First-principles data

crystal  symmetry  system  functional  result  experiment
BiGeInSe4  I-4m2  -  GGA-PBEsol  cell parameter a 5.680 Å; cell parameter along the c axis 10.99 Å; theoretical density 6.673 g/cm3; mean NN distance 2.785 Å  -
Al2ScTa  Pmn2_1  biaxially strained by +2% in the (001) plane  GGA-PBEsol  cell parameter a 3.845 Å; b 7.610 Å; cell parameter along the c axis 5.114 Å; theoretical density 6.213 g/cm3; mean NN distance 2.665 Å; shortest Ta–neighbor distance in the first coordination shell 2.702 Å  -
MgGeSn2N4  I-4  -  DFT-LDA  cell parameter a 5.009 Å; cell parameter along the c axis 8.926 Å; theoretical density 5.789 g/cm3; mean NN distance 1.987 Å  -
NiTeO3 (nickel tellurite)  Pnma  -  PBE+U  cell parameter a 6.003 Å; b 7.537 Å; cell parameter along the c axis 5.285 Å  a = 5.959, b = 7.503, c = 5.214 Å (neutron powder diffraction, on the paper's own axes)
A15 Nb3Pt  Pm-3n  biaxially strained by +1.5% in the (111) plane  r²SCAN  cell parameter a 5.193 Å; theoretical density 11.24 g/cm3; mean NN distance 2.668 Å; shortest Pt–neighbor distance in the first coordination shell 2.884 Å; longest Pt–X distance (X = first-shell neighbor) 2.922 Å; relative change in the (111) interplanar spacing -1.599 %  unstrained Nb3Pt (Pm-3n): a = 5.153 Å, density 11.5 g/cm³
CuRh  Pmma  [010] axis strained uniaxially by -2.4%  GGA-PBE  cell parameter a 4.365 Å; b 2.621 Å; cell parameter along the c axis 4.616 Å; theoretical density 10.47 g/cm3; mean NN distance 2.601 Å; shortest Cu–neighbor distance in the first coordination shell 2.592 Å  -
Ti5Ge3  P63/mcm  -  GGA-PBEsol  cell parameter a 7.502 Å; cell parameter along the c axis 5.147 Å; theoretical density 6.052 g/cm3; mean NN distance 2.569 Å; shortest Ge–neighbor distance in the first coordination shell 2.567 Å; longest Ge–X distance (X = first-shell neighbor) 3.057 Å  a = 7.556, c = 5.223 Å (polycrystal, powder XRD)
L10 FeNi  -  -  GGA-PBE  cell parameter a 2.518 Å; cell parameter along the c axis 3.585 Å; theoretical density 8.371 g/cm3; mean NN distance 2.518 Å; shortest Ni–neighbor distance in the first coordination shell 2.518 Å; longest Ni–X distance (X = first-shell neighbor) 2.526 Å  a = 2.533, c = 3.582 Å (diffraction); FeNi (tetrataenite, P4/mmm): density 8.28 g/cm³
Zr2V3Fe  R-3m  -  GGA-PBEsol  cell parameter a 5.163 Å; cell parameter along the c axis 11.95 Å; theoretical density 7.064 g/cm3; mean NN distance 2.621 Å  -
O6Sn2TiZr  P4mm  at 4 gigapascals  GGA-PBE  cell parameter a 5.567 Å; cell parameter along the c axis 4.364 Å; theoretical density 5.802 g/cm3; mean NN distance 2.003 Å; shortest O–neighbor distance in the first coordination shell 1.728 Å; longest O–X distance (X = first-shell neighbor) 2.092 Å  -
Cs2MnS2  Ibam  -  GGA-PBEsol  cell parameter a 7.224 Å; b 13.73 Å; cell parameter along the c axis 6.390 Å; theoretical density 4.033 g/cm3; mean NN distance 2.841 Å; shortest Cs–neighbor distance in the first coordination shell 3.483 Å  a = 7.589, b = 13.781, c = 6.414 Å (diffraction, on the paper's own axes)
CoMnNi5Pt  Pmmm  biaxially strained by -1% in the (001) plane  GGA-PBE  cell parameter a 3.614 Å; b 5.036 Å; cell parameter along the c axis 5.145 Å; theoretical density 10.68 g/cm3; mean NN distance 2.508 Å; shortest Ni–neighbor distance in the first coordination shell 2.499 Å  -
HfN6TiZr4  Cm  biaxially strained by -3.6% in the (100) plane  GGA-PBE  cell parameter a 12.49 Å; b 3.040 Å; cell parameter along the c axis 7.423 Å; theoretical density 8.325 g/cm3; mean NN distance 2.175 Å; shortest Zr–neighbor distance in the first coordination shell 2.181 Å  -
GeN8Si4Sn  Pm  [001] axis strained uniaxially by +1.5%  GGA-PBEsol  cell parameter a 7.754 Å; b 3.015 Å; cell parameter along the c axis 8.019 Å; theoretical density 4.214 g/cm3; mean NN distance 1.765 Å; shortest N–neighbor distance in the first coordination shell 1.699 Å  -
Ba8NBi4F  C2/m  -0.5% uniaxial strain along [001]  DFT-LDA  cell parameter a 18.94 Å; b 5.285 Å; cell parameter along the c axis 10.46 Å; theoretical density 6.493 g/cm3; mean NN distance 2.987 Å; shortest Bi–neighbor distance in the first coordination shell 3.389 Å  -
C15 Ni2Zr  -  -  GGA-PBE  cell parameter a 6.970 Å; theoretical density 8.185 g/cm3; mean NN distance 2.606 Å  a = 6.915 Å (diffraction)
CGeSiSn  P3m1  -  GGA-PBE  cell parameter a 3.750 Å; cell parameter along the c axis 6.244 Å; theoretical density 5.055 g/cm3; mean NN distance 2.120 Å; shortest C–neighbor distance in the first coordination shell 1.920 Å; longest C–X distance (X = first-shell neighbor) 1.920 Å  -
CaO6PbTi2  P4/mmm  at 4 gigapascals  GGA-PBEsol  cell parameter a 5.462 Å; cell parameter along the c axis 3.859 Å; theoretical density 6.333 g/cm3; mean NN distance 2.087 Å; shortest Ca–neighbor distance in the first coordination shell 2.700 Å; longest Ca–X distance (X = first-shell neighbor) 2.731 Å  -
O6Pb2SnTi  Pmm2  at 8 gigapascals  GGA-PBEsol  cell parameter a 3.944 Å; b 7.836 Å; cell parameter along the c axis 4.022 Å; theoretical density 9.043 g/cm3; mean NN distance 2.033 Å; shortest Sn–neighbor distance in the first coordination shell 1.968 Å  -
ordered PbS0.75Se0.25  R-3m  at 3 gigapascals  GGA-PBE  cell parameter a 4.211 Å; cell parameter along the c axis 41.25 Å; theoretical density 7.896 g/cm3; mean NN distance 2.967 Å; shortest S–neighbor distance in the first coordination shell 2.956 Å; longest S–X distance (X = first-shell neighbor) 2.959 Å  -
ordered Ga0.5Al0.5N  P4/mmm  -  GGA-PBEsol  cell parameter a 2.927 Å; cell parameter along the c axis 4.143 Å; theoretical density 5.834 g/cm3; mean NN distance 2.070 Å  -
Al3Ni2  R-3m  [0001] axis strained uniaxially by +2%  GGA-PBE  cell parameter a 2.755 Å; cell parameter along the c axis 31.57 Å; theoretical density 4.762 g/cm3; mean NN distance 2.510 Å; shortest Al–neighbor distance in the first coordination shell 2.449 Å; longest Al–X distance (X = first-shell neighbor) 2.882 Å  unstrained Al3Ni2 (P-3m1): density 4.787 g/cm³ (X-ray)
K2O18Ta6V  C2/m  -  PBE+U  cell parameter a 13.15 Å; b 7.606 Å; cell parameter along the c axis 8.293 Å; β (conventional cell) 90.70 deg  -
O6Pb2ScTa  Pmm2  [100] axis strained uniaxially by -3%  r²SCAN  cell parameter a 3.904 Å; b 8.150 Å; cell parameter along the c axis 4.339 Å; theoretical density 8.857 g/cm3; mean NN distance 2.035 Å; shortest Ta–neighbor distance in the first coordination shell 1.836 Å  -
ordered Hg0.5Zn0.5Te  R3m  -  r²SCAN  cell parameter a 4.481 Å; cell parameter along the c axis 44.13 Å; theoretical density 6.765 g/cm3; mean NN distance 2.716 Å; shortest Hg–neighbor distance in the first coordination shell 2.807 Å; longest Hg–X distance (X = first-shell neighbor) 2.824 Å  -
BLuMn2Si  Cmcm  -  GGA-PBE  cell parameter a 3.827 Å; b 10.39 Å; cell parameter along the c axis 6.904 Å  -
LaPb2Ru3  P6/mmm  at 1.5 gigapascals  GGA-PBEsol  cell parameter a 5.777 Å; cell parameter along the c axis 4.216 Å; theoretical density 11.67 g/cm3; mean NN distance 2.796 Å; shortest Ru–neighbor distance in the first coordination shell 2.688 Å; longest Ru–X distance (X = first-shell neighbor) 2.889 Å  -
GeI2 (germanium diiodide)  -  freestanding sheet  GGA-PBEsol  cell parameter a 4.199 Å; mean NN distance 2.980 Å; thickness between the outermost atoms 3.466 Å  -
AuCoCuFe  Pmm2  biaxially strained by -0.8% in the (001) plane  GGA-PBE  cell parameter a 2.960 Å; b 3.001 Å; cell parameter along the c axis 6.047 Å; theoretical density 11.60 g/cm3; mean NN distance 2.521 Å; shortest Au–neighbor distance in the first coordination shell 2.690 Å  -
EuY3Pd4Ge4  Pmmn  -  PBE+U  cell parameter a 4.443 Å; b 14.13 Å; cell parameter along the c axis 7.721 Å  -
Co5Fe7Ni2  P2/m  biaxially strained by +2% in the (001) plane  GGA-PBEsol  cell parameter a 6.499 Å; b 2.853 Å; cell parameter along the c axis 8.462 Å; theoretical density 8.531 g/cm3; mean NN distance 2.419 Å; shortest Co–neighbor distance in the first coordination shell 2.391 Å  -
Au3HfNi  Pnma  -  GGA-PBE  cell parameter a 4.988 Å; b 4.760 Å; cell parameter along the c axis 14.15 Å  -